Simulation summary

We ran an optimally tuned hybrid (PBE-based) on cubic strontium titanium oxide (Pm-3m) and found that its SR exact-exchange weight from optimal tuning is 22.1 % and its Wannier spread Ω of the orbital used for tuning is 1.25 Å².

In the lab, SnCdLi2Se4 (Pna21) shows a band gap of 2.2 eV (powder, diffuse reflectance). When SnCdLi2Se4 (Pna2_1) is calculated with HSE06, the calculated E_g^dir is 2.51 eV and the calculated band gap in the presence of spin-orbit coupling is 2.37 eV.

We ran r2SCAN on YZr4N4 (I4/m) and found that its E_form is -1.74 eV per atom.

When SnGaCuS4 (I-4) is calculated with r2SCAN+rVV10, the net magnetization is 0.00 μ_B/atom.

When RaGe4O9 (P321) is calculated with HSE06, the calculated E_g^dir is 5.00 eV.

We ran r2SCAN+rVV10 on potassium tetraselenotungstate(001) surface (Pnma) and found that its γ_surf is 0.19 J/m².

When FeHfSi (Pnma) (no spin) is calculated with r2SCAN, the E_form is -0.63 eV per atom.

When SnTi2Sc (Cmcm) is calculated with r2SCAN+rVV10, the crystal elongation from the Wulff construction is 1, the ECS flatness is 1.66, the percentage of total facet area from the dominant form in the equilibrium morphology is 40 %, the Wulff-shape surface energy Σγ_hkl A_hkl/ΣA_hkl is 1.52 J/m², the formation energy ΔE_f for a 5 nm crystallite is -0.198 eV per atom and the degree of sphericity of the equilibrium crystal habit is 0.88.

When Sn3CuBa (I4mm) is calculated with r2SCAN+rVV10, the E_form is -0.46 eV per atom.

We ran HSE06 on Ca2TiO4 (Fd-3m) and found that its calculated E_g^dir is 5.85 eV.

When InAsO3 (Pnma) is calculated with G0W0@r2SCAN, the quasi-particle gap from single-shot GW is 3.94 eV.

We ran r2SCAN on FeCe3C3 (P6_3/m) and found that its shear modulus is 45 GPa and its Young's modulus E is 117 GPa.